DFT results

MnZnF2Cl2 (space group Cmmm), (100) face, d_slab = 13.6 Å
functional: PBEsol
electron affinity: 5.37 eV

B2 HfRu (space group Pm-3m)
functional: PBEsol
energy of formation: -0.79 eV/atom
experiment: formation enthalpy = -183.6 kJ/mol (calorimetry)

In2AlP2As (space group P3m1), (11-20) face, d_slab = 6.2 Å
functional: HSEsol
ionization energy: 5.81 eV

Mn2IrGe (space group F-43m)
functional: PET-OMat-S (machine-learned potential)
energy of formation: -0.19 eV/atom

rutile MoO2 (space group P4_2/mnm), (001) face, d_slab = 6.3 Å
functional: PBEsol
remark: doubtful: the cells may differ in a second way, such as a distortion that only some of them made, so their differences needn't come from the stated change
density of states within about 0.2 eV of the Fermi level: 0.322 states/eV per atom
largest spin moment on one atom: 0.000 μB

Co2HfSi2 (space group I4/mmm), Ge-on-Si substitution (Ge_Si), on 1 of 10 sublattice sites
functional: PBEsol
lattice constant a: 3.697 Å
lattice constant c: 9.561 Å
mean distance from the doped site to its 5 nearest neighbours: 2.291 Å
change in volume per atom: 0.785 %

Mo2Sn2S5Se3 (space group Cm)
functional: PET-OMat-S (machine-learned potential)
remark: doubtful: it includes the strain energy of another functional's geometry
energy of formation: -0.35 eV/atom

CdPtF6 (space group R-3), Ga-on-Cd substitution (Ga_Cd), on 1 of 4 sublattice sites
functional: HSE06@PBE
calculated widest gap near the Fermi level: 2.432 eV
calculated gap between filled and empty levels: 2.432 eV
largest spin moment on one atom: 0.722 μB